Simulation summary

Experimentally, bulk MgTe (F-43m) has a band gap of 3.5 eV (quoted in the Experimental column of Table 1). When the (110) facet of rock salt magnesium telluride (4.2 Å thick) is calculated with r2SCAN, the calculated smallest direct gap is 1.993 eV.